DFT results

According to r2SCAN, a (110)-oriented Heusler Co2SnTi surface (film 8.5 angstroms in thickness) (remark: doubtful) has a magnetic moment of 0.30 μB/atom. At the PBE level, the (11-20) surface of GaAl2Sb3 (space group P3m1) (6.6 Å film) shows a surface energy of 0.53 J/m2. At the r2SCAN level, Ga-site Hg (site 1 of 2) in indium gallium aluminum nitride (In3Ga2AlN6) (space group #8) (substitution level 1/6) shows a substitution energy of 4.65 eV. At the SevenNet-l3i5 (machine-learned potential) level, Ga2Ge2O7 (space group #15) (remark: without LO-TO splitting) shows a highest zone-center phonon of 867 cm-1. According to r2SCAN, tantalum iridium silicide (TaIrSi) (space group #62) has a lattice constant a of 6.408 Å, a lattice constant b of 3.785 Å and a lattice constant c of 7.284 Å. When TaIrSi (Pnma) is measured, a = 6.381, b = 3.787, c = 7.268 Å (diffraction, on the paper's own axes). According to WC, hafnium titanium nitride (HfTi2N3) (space group #139) has a density of states within about 0.2 eV of the Fermi level of 0.356 states/eV per atom. According to LDA, a sheet of Ga2TeSe (space group R3m) (2 layers) (remark: doubtful) has an ionization potential of 4.95 eV. At the r2SCAN+D3(BJ)-ATM level, a (11-20)-oriented rubidium hexafluoroantimonate surface (space group #148) (film 11.6 angstroms in thickness) shows an ionization potential of 10.17 eV. According to PBE, a (100)-oriented ordered PdGe0.5Si0.5 surface (space group #31) (film 5.1 angstroms in thickness) has a work function of 4.41 eV. According to LDA, ordered ZnS0.5Se0.5 (space group #26) has a theoretical smallest direct gap of 1.823 eV. At the PBE+D3(BJ) level, a two-dimensional crystal of palladium niobium sulfide (PdNb2S6) (space group #12) (1-layer) shows a cleavage energy of 0.52 J/m2. According to r2SCAN+rVV10, yttrium lead tantalum oxide (YPb2TaO6) (space group #38) has a theoretical widest gap near the Fermi level of 3.163 eV and a theoretical gap between filled and empty levels of 3.163 eV.